DFT results

spinel cadmium indate [Fd3̄m, cubic], -1% uniaxial strain along [001] by r2SCAN meta-GGA -> V/N 13.9 Å³ per atom; vs experiment: unstrained CdIn2O4 (Fd-3m): volume 13.75 Å³/atom (diffraction)
Cd₅HgS₄Se₂ [P3m1, trigonal] by DFT (PBEsol) -> bulk modulus B0 57 GPa
HfNiSi₄ [R3̄m, rhombohedral] by WC (remark: doubtful: it includes the strain energy of another functional's geometry) -> E_f -0.40 eV per atom
BaGeAs₂O₈ [C2/m, monoclinic], -0.5% biaxial strain in the (001) plane by DFT (PBEsol) -> V/N 13.8 Å³ per atom
Bi2In2S5O [P1] by DFT (PBEsol) -> me* 0.56 m₀
La₂NiInC [P4/mmm, tetragonal] by HSE06 hybrid DFT -> bulk modulus B0 81 GPa
Cu₂Al₃ [P3̄m1, trigonal] by SCAN -> V/N 14.3 Å³ per atom
La₂W₄Pb₃SiC₂ [I4mm, tetragonal] by MACE-MPA-0 (machine-learned potential) -> G_VRH 50.95 GPa, isotropic Young's modulus in the Voigt–Reuss–Hill (VRH) scheme 133.7 GPa, elastic modulus C11 247.4 GPa, elastic modulus C12 127.5 GPa, elastic modulus C13 76.69 GPa, elastic modulus C33 117.4 GPa
RaSnF₆ [R3̄, rhombohedral] by DFT (PBEsol) -> bulk modulus B0 33 GPa
LaYV2O8 [I-4m2] by DFT (PBEsol) -> V/N 14.0 Å³ per atom
ScHfIr2 [Fm-3m] by PET-OMAD-S (machine-learned potential) -> V/N 16.7 Å³ per atom
Li₂CdCl₂Br₂ [Cmmm, orthorhombic] by DFT (PBEsol) -> bulk modulus B0 25 GPa